Simulation summary

With PBE, we obtain for Na₆Cl₅Br (Cmmm) (-1% (010) biaxial strain) an atomic volume of 23.4 Å³/atom.
Calculations on ordered V₃Ge₀.₅Si₀.₅ (Pm-3) (+0.5% axial strain in the [001] direction) with PET-OMat-S (machine-learned potential) yield an atomic volume of 13.3 Å³/atom.
Calculations on hexagonal antiperovskite NaBa₃N (-1% (10-10) biaxial strain) with LDA yield an atomic volume of 36.9 Å³/atom.
Calculations on Gd₂RuAl (P6₃cm) with PBE+U yield a highest spin moment of any atom of 7.000 Bohr magnetons.
Calculations on magnesium metagermanate (P4mm) with revPBE+D3(BJ) yield an atomic volume of 11.3 Å³/atom. Experimentally, MgGeO3 (C2/c) has a volume of 10.88 Å³/atom (293 K, diffraction).
With rigid-ion Morse (force field), we obtain for Zr₆TiGeO₁₆ (C2) a min. optical phonon freq. at Γ (imag. as negative) of 71.72 1/cm.
Calculations on Sr₂ScNbO₆ (P4/mmm) with HSE03 yield a computed minimum direct energy gap of 2.050 eV.
Calculations on TiS (P-6m2) with PBE yield a formation enthalpy of -1.48 eV/atom. Experiment gives TiS (NiAs type, P63/mmc) a formation enthalpy of -271.96 kJ/mol, or -1.4093 eV/atom (298 K).
With PBE, we obtain for ordered InP₀.₈As₀.₂ (Imm2) (remark: without LO-TO splitting) a highest-frequency Γ mode without LO–TO splitting of 318 1/cm.
Calculations on La₂FeNiGa₄ (Amm2) (ε_biax = +3.6% in the (001) plane, all other strains zero) with PBE yield a ⟨d_NN⟩ of 2.696 Å, a shortest bond length from Ga to its first coordination sphere of 2.450 Å and a maximum distance from Ga to its first-shell neighbors of 2.673 Å.
With revPBE, we obtain for WTiCN (R3m) a density of electronic states g(E) within roughly 0.2 eV on either side of the Fermi level of 0.345 states/eV per atom and a Fermi velocity averaged over the Fermi surface of 6.103 10⁵ m/s.
Calculations on an isolated sheet of Sb₂Se₂Te (biaxial strain ε_∥ = -0.8%) with GLLB-SC yield a computed minimum direct energy gap of 1.505 eV.